DFT results

We ran GFN1-xTB (tight binding) on ordered InP0.8Sb0.2 [I-4m2, tetragonal] (-0.75% uniaxial strain along [001]) and found that its atomic volume is 27.9 Å^3/atom. We ran HISS on LaNi intermetallic [Cmcm, orthorhombic] (remark: doubtful: it relaxed to a cell whose proportions differ from the given one's by over 8%) and found that its atomic volume is 23.0 Å^3/atom. We ran DFT-PBEsol on GdSiO [R-3m, rhombohedral] and found that its atomic volume is 17.4 Å^3/atom. When IrNiZn6 [Pmm2] is calculated with HISS, the atomic volume is 13.3 Å^3/atom. When In2B2Al3As7 [R3m, rhombohedral] (-1% biaxial strain in the (0001) plane) is calculated with DFT-PBEsol, the atomic volume is 21.4 Å^3/atom. In the lab, C10H24N2NiO6 (C2) at ambient pressure shows a volume of 8.98 Å³/atom (293 K, diffraction). When C10H24N2NiO6 [C2, monoclinic] (at 1 GPa) is calculated with r²SCAN+rVV10, the atomic volume is 7.9 Å^3/atom. We ran DFT-PBEsol on CaCdC2O6 [R-3, rhombohedral] and found that its atomic volume is 11.8 Å^3/atom. We ran PET-MAD-S 1.6 (machine-learned potential) on CuAgAl2Te4 (copper silver aluminum telluride) [P1, triclinic] and found that its atomic volume is 29.2 Å^3/atom. We ran DFT-PBEsol on Ba2FeCuO4 (barium iron copper oxide) [C2/m, monoclinic] (at 4.5 GPa) and found that its atomic volume is 15.9 Å^3/atom. When Hf4Zn2Cd5 intermetallic [P2/m, monoclinic] is calculated with DFT-r2SCAN, the atomic volume is 19.8 Å^3/atom. We ran DFT-r2SCAN on Pb4BiSbBr2 [Imma, orthorhombic] and found that its atomic volume is 34.2 Å^3/atom. We ran CHGNet 0.3.0 (machine-learned potential) on Sc4ZrFe5 intermetallic [P4/mmm, tetragonal] (at 2 GPa) and found that its atomic volume is 15.0 Å^3/atom. We ran DFT-r2SCAN on LaNiCd intermetallic [P-62m, hexagonal] and found that its atomic volume is 22.0 Å^3/atom. When Ge3Bi2Te6 (R3m) at ambient pressure is measured, the volume is 28.37 Å³/atom (diffraction). When Ge3Bi2Te6 [R3m] (at 2 GPa) is calculated with r²SCAN+rVV10, the atomic volume is 28.9 Å^3/atom. When BaAgCuSb2 [P4/nmm] is calculated with r²SCAN+rVV10+SOC, the atomic volume is 24.8 Å^3/atom. We ran SevenNet-0 (machine-learned potential) on TiCo2Ni intermetallic [I-4m2, tetragonal] and found that its atomic volume is 11.6 Å^3/atom.